Calculated properties

Compound  Space group  Case  experiment  Functional  Remark  Result
chromous sulfide (CrS)  P6_3/mmc  -  CrS (C2/c): ordered moment = 3.4 μB (for Cr, 77 K)  r2SCAN+SOC  not the ground state  electronic density of states near the Fermi level (within about 0.2 eV) 0.410 states/eV per atom; maximum atom-resolved spin moment 3.831 μ_B; max. abs. orbital moment on a single atom 0.018 μ_B
beta-quartz-type aluminum orthophosphate  -  -  -  WC  doubtful  directional harmonic mean hole mass ⟨1/mh*⟩⁻¹ 3.380 m_e
HgK2SiSe4  I-42m  -  -  r2SCAN meta-GGA  -  average volume per atom 28 A^3/atom
Ta3NbRu2  C2/m  -  -  HISS  -  calculated bandgap 0.0 eV
MnAlSn intermetallic  P4/nmm  -  -  DFT (PBEsol)  -  Poisson's ratio νH in the Hill approximation 0.246; aggregate compressional wave velocity VP 5.067 km/s; polycrystalline shear wave velocity 2.942 km/s; Debye characteristic temperature from elastic data 379.1 K
Mg3BeSeTe3  Amm2  -  -  HSE12s  -  calculated minimum vertical band gap 2.930 eV
VPd3 intermetallic  Pm-3m  -  VPd3 (I4/mmm): volume = 14.34 Å³/atom (diffraction)  TPSS  -  average volume per atom 14 A^3/atom
RuPtCuAl intermetallic  F-43m  -  -  WC  doubtful: the smearing may have much effect on the result  avg. Fermi velocity vF 2.410 10⁵ m/s; maximum atom-resolved spin moment 0.000 μ_B
lanthanum gold oxide (LaAuO2)  Pnnm  -  -  AM05  doubtful  directional harmonic mean hole mass ⟨1/mh*⟩⁻¹ 0.990 m_e
lanthanum sulfofluoride (LaSF)  P4/nmm  +1% biaxial strain in the (001) plane  unstrained LaSF (P4/nmm): band gap = 2.71 eV (powder, diffuse reflectance)  HSE06 hybrid DFT  -  calculated minimum vertical band gap 2.281 eV
Nb2Fe3Sn2 intermetallic  R3m  -  -  r2SCAN meta-GGA  -  formation enthalpy 0.0 eV/atom
Fe6C3N2  R-3m  on the lattice of Al6C3N2  -  r2SCAN meta-GGA  -  polycrystalline shear wave velocity 2.932 km/s; Debye characteristic temperature from elastic data 436.1 K
Nb4Ta3Mo2 intermetallic  P-3m1  -  -  WC+SOC  doubtful  electronic density of states near the Fermi level (within about 0.2 eV) 1.050 states/eV per atom
Li3PdGa3Sn2 intermetallic  P-62m  -  -  DFT (PBEsol)  -  D_calc 6.059 g/cm³; nearest-neighbor distance averaged over all atoms 2.657 angstrom; a-axis length 7.512 angstrom; c lattice constant 3.218 angstrom; mean first-shell distance at the Li site 2.696 angstrom
Sc2Ge2O7  C2/m  at 9 GPa  -  DFT-LDA  -  average volume per atom 11 A^3/atom
ZrVCu2Ga4 intermetallic  P4mm  -  -  PET-OMat-S (machine-learned potential)  -  softest optical mode frequency at q = 0 (negative if unstable) 73.32 cm-1